Computed values

TiPd3 (space group I4/mmm) by PET-OMat-S (machine-learned potential) (remark: without LO-TO splitting) => ω_max(Γ) 194 cm^-1
Al₄PAs₃ (space group R3m) by r²SCAN (remark: without LO-TO splitting) => ω_max(Γ) 442 cm^-1
CdHg3Te4 (space group I-42m) by PET-OMat-S (machine-learned potential) (remark: without LO-TO splitting) => ω_max(Γ) 136 cm^-1
NaBiTi2O6 (space group Imm2) by PBEsol (remark: without LO-TO splitting) => ω_max(Γ) 796 cm^-1
Pt₆GaSb (space group Fm-3m) by HSE06 (remark: without LO-TO splitting) => ω_max(Γ) 197 cm^-1
Be₂CuScTe₄ (space group I-42m) by r²SCAN (remark: without LO-TO splitting) => ω_max(Γ) 447 cm^-1
SnSiC (space group P-3m1), ε_[1-100] = -1.5%, uniaxial by SevenNet-0 (machine-learned potential) (remark: without LO-TO splitting) => ω_max(Γ) 1215 cm^-1
HfZrSe₃Te (space group P3m1) by r2SCAN+rVV10 (remark: without LO-TO splitting) => ω_max(Γ) 255 cm^-1
Cd₂GeTe₄ (space group I-4) by optB88-vdW (remark: without LO-TO splitting) => ω_max(Γ) 232 cm^-1
GaAl₃P₂Sb₂ (space group R3m), [11-20]–[1-100] shear strain: +3.6% by PET-MAD-S 1.6 (machine-learned potential) (remark: without LO-TO splitting) => ω_max(Γ) 433 cm^-1
ScVO₄ (space group C2/m) by PET-MAD-S 1.6 (machine-learned potential) (remark: without LO-TO splitting) => ω_max(Γ) 915 cm^-1 [experimental value: ScVO4 (I41/a): highest zone-centre phonon = 826.1 cm⁻¹ (powder, Raman)]
PdTl2Br6 (space group Fm-3m) by r²SCAN (remark: without LO-TO splitting) => ω_max(Γ) 257 cm^-1
InAl₃N₄ (space group P3m1), P = 8 GPa by r²SCAN (remark: without LO-TO splitting) => ω_max(Γ) 873 cm^-1
Rh₂Cu₃ (space group I4/mmm), P = 8 GPa by PET-OMat-S (machine-learned potential) (remark: without LO-TO splitting) => ω_max(Γ) 266 cm^-1
Sc2HfNbO (space group P4/mmm) by PBEsol (remark: without LO-TO splitting) => ω_max(Γ) 475 cm^-1
Ga2Te5 (space group I4/m), +2.25% uniaxial strain along [100] by MACE-MPA-0 (machine-learned potential) (remark: without LO-TO splitting) => ω_max(Γ) 203 cm^-1
MoPd₄ (space group I4/m), +2% (001) biaxial strain by PBEsol (remark: without LO-TO splitting) => ω_max(Γ) 213 cm^-1
Ca₂FeCo₃Si₂P₂ (space group C2), +1.2% (001) biaxial strain by PET-MAD-S 1.6 (machine-learned potential) (remark: without LO-TO splitting) => ω_max(Γ) 392 cm^-1
HfV₂S₄Se₂ (space group P-3m1) by rVV10 (remark: without LO-TO splitting) => ω_max(Γ) 340 cm^-1
SrAlLaIn (space group P4mm) by HSE06 (remark: without LO-TO splitting) => ω_max(Γ) 185 cm^-1
Mo₂Ru₃Ni (space group P-6m2) by HSEsol (remark: without LO-TO splitting) => ω_max(Γ) 297 cm^-1
hcp Au (space group P63/mmc), +1% uniaxial strain along [11-20], other dimensions held by HSE12s (remark: without LO-TO splitting) => ω_max(Γ) 139 cm^-1
MgZn₃S₄ (space group C2/m) by PBEsol (remark: without LO-TO splitting) => ω_max(Γ) 309 cm^-1
glaserite-type K₃YV₂O₈ by PBEsol (remark: without LO-TO splitting) => ω_max(Γ) 953 cm^-1